First-principles data

[HSE06] Sn2Ir2Zn (P-3m1, trigonal): enthalpy of formation = -0.31 eV per atom
[PBEsol] LaAlCl6 (Fm-3m): lowest Γ-point phonon frequency excluding acoustic modes (imaginary reported as negative) = -41.68 1/cm
[PBEsol] GaBa2O4 (I4/mmm, tetragonal) (remark: doubtful: two programs disagree under PBEsol): density of states within about 0.2 eV of the Fermi energy = 1.226 states/eV per atom
[PBEsol] CdN6 (C2, monoclinic) (remark: doubtful): hole conductivity effective mass (directional harmonic mean) = 2.799 m0
[PET-OMAD-S (machine-learned potential)] GaInO3 II: shear modulus (VRH average) = 75.72 GPa, E_Hill = 199.1 GPa, elastic stiffness constant C11 = 273.6 GPa, elastic stiffness constant C12 = 147.0 GPa, elastic stiffness constant C13 = 124.6 GPa, elastic stiffness constant C33 = 269.9 GPa
[PBEsol] CuIn2Pd5 (I4/mmm, tetragonal): lowest Γ-point phonon frequency excluding acoustic modes (imaginary reported as negative) = 55.59 1/cm, phonon-limited basal-plane resistivity at 300 K = 10.96 uOhm cm, ρph(300 K) along c = 7.703 uOhm cm, total EPC strength λ = 0.151, electron mean free path at 300 K = 17.86 nm
[PET-OMAD-S (machine-learned potential)] Hg5Se3Te2 (C2/m, monoclinic): incompressibility = 55 GPa
[r2SCAN] In3Cu3NbTa (P4mm, tetragonal): lowest Γ-point phonon frequency excluding acoustic modes (imaginary reported as negative) = 50.60 1/cm
[HSE06+BSE] TlSbF4 (C2, monoclinic), -1% biaxial strain in the (001) plane: binding energy E_bind of the lowest momentum-direct exciton = 1.258 eV, lowest bright exciton energy = 4.191 eV, RI at 589 nm (incl. excitons) = 1.889
[HISS+SOC] Hg3NBr3 (Pm, monoclinic): electron effective mass m* = 0.25 m0
[PBEsol] HfCaN2 (I4_1/amd, tetragonal): incompressibility = 181 GPa
[LAK] NbHfN2 (P-3m1, trigonal): volume = 11.5 Å³ per atom
[r²SCAN+rVV10] IrNiCu4 (P4/mmm): enthalpy of formation = 0.11 eV per atom
[PET-OMat-S (machine-learned potential)] WMo3N2 (Pmm2, orthorhombic): lowest Γ-point phonon frequency excluding acoustic modes (imaginary reported as negative) = 118.1 1/cm
[AM05] Mo2N (R-3m), at 8 GPa: lowest Γ-point phonon frequency excluding acoustic modes (imaginary reported as negative) = 149.8 1/cm
[r2SCAN] TiHfGe4 (Amm2, orthorhombic), -1.2% biaxial strain in the (001) plane: volume = 16.7 Å³ per atom
[r2SCAN] InBNP (R3m, rhombohedral), at 15 GPa: unit cell dimension a = 3.263 Å, unit cell dimension c = 16.54 Å, volumetric mass density = 5.574 g cm⁻³, average nearest-neighbor distance = 1.775 Å, minimum first-shell distance around B = 1.505 Å, longest B bond length in the first coordination shell = 1.505 Å
[r2SCAN] rubidium hydrogen sulfide (Cmcm, orthorhombic) (remark: without LO-TO splitting): top zone-centre optical mode = 2636 1/cm
[LDA] Sr3As2P (P-62m, hexagonal): volume = 28.2 Å³ per atom
[MS-PBEl] GaNaCs2H6 (Fm-3m, cubic): enthalpy of formation = -0.12 eV per atom
[HSE06] Mg4KAs3 (P4/mmm, tetragonal), on the lattice of KMg4Sb3: calculated bandgap = 1.47 eV
[MACE-MPA-0 (machine-learned potential)] Ni2CuY6Mg3 (Cmmm, orthorhombic): shear modulus (VRH average) = 24.61 GPa, E_Hill = 63.60 GPa, frequency of the highest optical mode at Γ in the computed cell = 204.3 1/cm, mixing energy relative to MgY2Cu and MgY2Ni in the P4/mmm structure = -0.968 meV/atom, Hill-averaged Poisson ratio = 0.292, longitudinal sound velocity vl (polycrystalline) = 4.276 km s⁻¹
[HSE06+BSE] palmierite-type Nb2Ba3O8, -2.4% biaxial strain in the (0001) plane, other dimensions held: binding energy E_bind of the lowest momentum-direct exciton = 1.248 eV, lowest bright exciton energy = 5.242 eV, RI at 589 nm (incl. excitons) = 2.014
[optB86b-vdW] AlZn2AgSe4 (I-42m, tetragonal): volume = 23.9 Å³ per atom
[HSE06] In6BiSbTe4 (C2/m): calculated bandgap = 0.00 eV
[r2SCAN] Ni3Ba (R-3m, rhombohedral), +2% uniaxial strain along [0001], other dimensions held: lowest Γ-point phonon frequency excluding acoustic modes (imaginary reported as negative) = 44.20 1/cm
[PBEsol] strontium hafnate (R-3, rhombohedral), -1% biaxial strain in the (0001) plane (remark: without LO-TO splitting): top zone-centre optical mode = 666 1/cm
[HSE12s] Zn2Ti6C (P-62m, hexagonal): calculated bandgap = 0.00 eV
[HLE17] Ag2Au (I4/mmm): density of states within about 0.2 eV of the Fermi energy = 0.241 states/eV per atom, average Fermi velocity = 12.76 10⁵ m/s
[PBEsol] ZnLaScCd (F-43m) (remark: without LO-TO splitting): top zone-centre optical mode = 157 1/cm
[r²SCAN+D3(BJ)] Cl (P21/c), at 3 GPa (remark: without LO-TO splitting): top zone-centre optical mode = 472 1/cm [expt.: Cl (Cmce) at ambient pressure: highest zone-centre phonon 539 cm⁻¹ (Raman spectroscopy)]
[B1WC] HgZnTe2 (P3m1, trigonal): volume = 30.8 Å³ per atom